Calculated properties

[phonons alone in r2SCAN, at 300 K] LaMgSiB3 in I4/mmm: electron λ_mfp (300 K, r2SCAN) = 22.0 nm
[PBEsol] BiNiTe in P213: ω_log = 11.6 meV, λ × mean-squared phonon energy = 60 meV²
[r2SCAN, for the best-conducting or the mean polarisation] HfZrN2 in R-3m: first plasmon energy Ep (best-conducting or mean polarisation) = 3.37 eV
[r2SCAN with independent particles and HSE06's gap, at long wavelengths] K6BaS4 in P42/nmc, gap: HSE06, wavelength: 589, thickness: 500: index of refraction n(λ → ∞) at the independent-particle level = 1.77, Δn(ω→0) in the IPA = 0.019
[r2SCAN with spin-orbit coupling] InAlP2S8 in P222: r2SCAN spin splitting at the conduction band minimum = 1 meV, r2SCAN spin splitting at the valence band maximum = 0.000 meV, r²SCAN conduction-band-edge Rashba constant = 0.01 eV Å, valence-band-edge Rashba constant calculated with r²SCAN = 0.03 eV Å, valley splitting at the valence band maximum (r2SCAN) = 0.000 meV
[r2SCAN] MnSiP in C2/m: density = 5.22 g cm⁻³, decomposition energy (negative if stable) = 77 meV per atom, E_coh = 4.05 eV per atom
[PBEsol, Reuss's bound at 300 K] Hf4Zr4N in P3m1: BR (300 K, PBEsol) = 116 GPa
[r2SCAN+D4] GaGe3As in R-3m: electron band mass = 0.13 m₀
[HSE06] CeNCl in P4/nmm: calculated lowest direct bandgap = 2.58 eV
[DD-RSH-CAM with spin-orbit coupling] KAlTe2 in C2/c: calculated minimum direct energy gap less the fundamental gap with the dielectric-dependent range-separated hybrid DD-RSH-CAM = 0.00 eV
[r2SCAN] CaPt3P in P4mm: E_form = -1.0 eV per atom
[r2SCAN] Lu2Rh3Cd in P4/mmm: density = 12.07 g cm⁻³, E_coh = 5.11 eV per atom, density of states at the Fermi energy = 0.259 per eV per atom
[r2SCAN] Ga2Al3SiSb4 in C2: E_form = -0.1 eV per atom
[r2SCAN+rVV10] BiSbCl2 in C2/m: density = 5.47 g cm⁻³, decomposition energy (negative if stable) = 34 meV per atom, E_coh = 2.77 eV per atom
[r2SCAN+D4] SbOF (antimony(III) oxyfluoride) in Ama2: density = 5.24 g cm⁻³
[r2SCAN] Nb12Ge3Sb in Fm-3: E_form = -0.3 eV per atom
[r2SCAN] NaAgF4 in I4/mcm (remark: without LO-TO splitting): top zone-centre optical mode = 578 cm^-1
[r2SCAN] Ni2BeP2 in P-4m2: total magnetic moment per atom = 0.0 μB per atom
[time-dependent LDA] AlB2-type scandium diboride in P6/mmm: energy of the dominant peak in the electron energy-loss spectrum from time-dependent DFT = 20.6 eV
[r2SCAN] α-rhombohedral boron: total magnetic moment per atom = 0.0 μB per atom
[r2SCAN] Li4RhH4 in I4/m: ω_log = 42.8 meV, r2SCAN product λ⟨ω²⟩ of EPC constant and mean square phonon frequency = 2028 meV²
[r2SCAN] AlSiCN in R3m: total magnetic moment per atom = 0.0 μB per atom
[r2SCAN] SrPt3Tl2 in P6/mmm: V/N = 22 Å3/atom
[r2SCAN+rVV10] CsI3Br in P-6m2: V/N = 44 Å3/atom
[HSE06] chalcopyrite-type LiPN2: calculated E_gap = 5.1 eV
[r2SCAN] CaCuBi in P63/mmc: E_form = -0.6 eV per atom
[r2SCAN+rVV10] RbClF2 in R-3m: pressure coefficient of the mean refractive index = 17.11 10⁻³ per GPa, stress-optical constant C_max = 8.4 per TPa, maximum acousto-optic figure of merit M2 for longitudinal waves = 8.99 10⁻¹⁵ s³/kg
[Boltzmann equation in r2SCAN+U] O3-sodium cobalt oxide, temperature: 300: κl,avg (300 K, phonon BTE, r2SCAN+U) = 40.68 W/(m K); vs observed: thermal conductivity = 37 W/(m K) (in the basal plane, 300 K)
[r2SCAN] BaCoP2 in Cmcm: total magnetic moment per atom = 0.0 μB per atom
[r2SCAN+rVV10] Na2CaMgSb2 in Pmc21: calculated E_gap = 1.3 eV
[r2SCAN+rVV10] KAgCrO4 in P63: E_form = -1.6 eV per atom
[r2SCAN] InGaN2 in Pna21: high-frequency dielectric constant ε∞ (r2SCAN) = 6.65